trigonal Fe8Mo3Ti in P3m1
functional: PET-OMat-S (machine-learned potential)
formation energy: -0.07 eV/atom

Hf2ZrC3 in Immm, (001) surface, 9.8 Å film
functional: r2SCAN
remark: doubtful: it includes the strain energy of another functional's geometry
surface energy: 3.93 J/m2

alpha-Ga2O3, (0001) slab, 6.8 Å thick film
functional: PBE0@PBE
theoretical smallest direct gap: 5.296 eV
experimental value: bulk Ga2O3 (α (corundum), R-3c): smallest direct gap 5.3 eV

Sr2ZrTiO6 in I4/m, (100) surface, 8.3 Å film
functional: r2SCAN+D3(BJ)-ATM
electron affinity: 2.91 eV

orthorhombic ordered Hf0.5Ti0.5Si in Pmn21
functional: PBE
density of states within about 0.4 eV of the Fermi level: 0.358 states/eV per atom

α-GaGeTe, Cu_i×, 24-atom supercell, elemental reference states
functional: rSCAN
remark: doubtful: it includes the strain energy of another functional's geometry
formation energy: 1.68 eV

γ-Ni, (001) slab, 5.2 Å thick film
functional: PBEsol
mean distance to the nearest neighbour: 2.414 Å
distance between the film's outermost nuclei: 3.365 Å
shortest distance between two atoms: 2.414 Å

rhombohedral ordered AlSe0.5S0.5 in R3m, 2D sheet, 2 layers thick
functional: HSE06+D3(BJ)
theoretical smallest direct gap: 3.332 eV

monoclinic BiSSb3Se5 in Cm
functional: PBE+D3(BJ)
mean electron effective mass: 0.14 m_e

orthorhombic La2O7Ti2 in Cmc21, Fe_Ti (site 2 of 2), 1 out of 8
functional: HSE06
remark: doubtful
theoretical widest gap near the Fermi level: 2.276 eV
experimental value: undoped La2O7Ti2 (monoclinic perovskite, P21): band gap 3.8 eV

Au in Im-3m, (110) surface, 6.9 Å film
functional: EAM (force field)
surface energy: 0.95 J/m2
experimental value: Au (Fm-3m): mean surface energy 1.39 J/m² (at melting point)

Ga2In4SSe5, V_Se× (site 4 of 5) in a sheet, 36 atoms per supercell
functional: HSE06@PBE
theoretical widest gap near the Fermi level: 1.351 eV
theoretical gap between filled and empty levels: 1.351 eV

Ta2NbC3 in Immm, (010) surface, 6.7 Å film
functional: LDA
remark: doubtful: the k-mesh, or the interpolation on it, may be too coarse
density of states within about 0.2 eV of the Fermi level: 0.368 states/eV per atom

W2MoSi6 in Immm, (001) surface, 9.7 Å film
functional: PBE
density of states within about 0.2 eV of the Fermi level: 0.512 states/eV per atom

TiCoCuAl in P4mm, (110) surface, 9.9 Å film
functional: SevenNet-0 (machine-learned potential)
surface energy: 1.41 J/m2

monoclinic LuNbO4 in P2/c
functional: r2SCAN
remark: doubtful: it includes the strain energy of another functional's geometry
formation energy: -3.54 eV/atom

RbFe₂As₂ in I4/mmm, substitutional potassium on the rubidium site, 1-in-5 replacement
functional: PET-OMat-S (machine-learned potential)
substitution energy: -0.06 eV

Janus PtSSe, Cl_S, x_Cl = 11.1%
functional: PBE+D3(BJ)
lattice constant a: 3.681 Å
lattice constant c: 4.797 Å
mean distance from the doped site to its 3 nearest neighbours: 2.588 Å
change in volume per atom: 1.993 %

orthorhombic ordered CdS0.2Se0.8 in Imm2
functional: PBE
theoretical widest gap near the Fermi level: 0.552 eV
theoretical gap between filled and empty levels: 0.552 eV

alpha-cristobalite O2Si, (001) slab, 10.3 Å thick film
functional: BKS (force field)
surface energy: 3.12 J/m2
experimental value: O2Si (phase not stated): mean surface energy 0.307 J/m² (silica)

rhombohedral Pb4Se5Sn in R-3m, I_Se (site 2 of 3), 1 out of 20
functional: PBEsol
lattice constant a: 4.318 Å
lattice constant c: 52.71 Å
mean distance from the doped site to its 6 nearest neighbours: 3.259 Å
change in volume per atom: 1.478 %

PtCuSn2 in Pnnm, (010) surface, 10.5 Å film
functional: PBEsol
surface energy: 1.06 J/m2

hexagonal S2W in P63/mmc, 2D sheet, 4 layers thick
functional: LDA
cleavage energy: 0.20 J/m2

γ-O2Te
functional: PBE
theoretical smallest direct gap: 3.072 eV
experimental value: O2Te (alpha-O2Te (paratellurite), P41212): smallest direct gap 3.79 eV (powder, diffuse reflectance spectroscopy)

TiTaSi4 in P21/m, neutral Si vacancy (site 4 of 4), 24-atom cell
functional: PBEsol
density of states within about 0.4 eV of the Fermi level: 0.323 states/eV per atom

orthorhombic AlAsGa2P2 in Imm2, (010) slab, 3.9 Å thick film
functional: PBE0@PBE
electron affinity: 2.92 eV

BN in Fmm2
functional: HSE06@PBE
theoretical band gap: 4.64 eV
experimental value: BN (hexagonal, P63/mmc): band gap 6.4 eV (approximate)

orthorhombic NiSiTi, (100) slab, 12.3 Å thick film
functional: PBE
mean distance to the nearest neighbour: 2.387 Å
distance between the film's outermost nuclei: 11.97 Å
shortest distance between two atoms: 2.241 Å

monoclinic Bi4InSbTe9 in Cm, 2D sheet, 1-layer-thick film
functional: MACE-MPA-0+D3(BJ) (machine-learned potential)
formation energy: -0.14 eV/atom

B3 OZn, Au_Zn, 1 out of 16
functional: LDA
remark: doubtful: it includes the strain energy of another functional's geometry
substitution energy: 4.94 eV

beta-InSe in P63/mmc, sheet, 1 layer
functional: HSE06
ionization energy: 6.50 eV

monoclinic CuF4In in C2/m, (100) slab, 13.7 Å thick film
functional: PBE+U+D3(BJ)
remark: doubtful
surface energy: 1.02 J/m2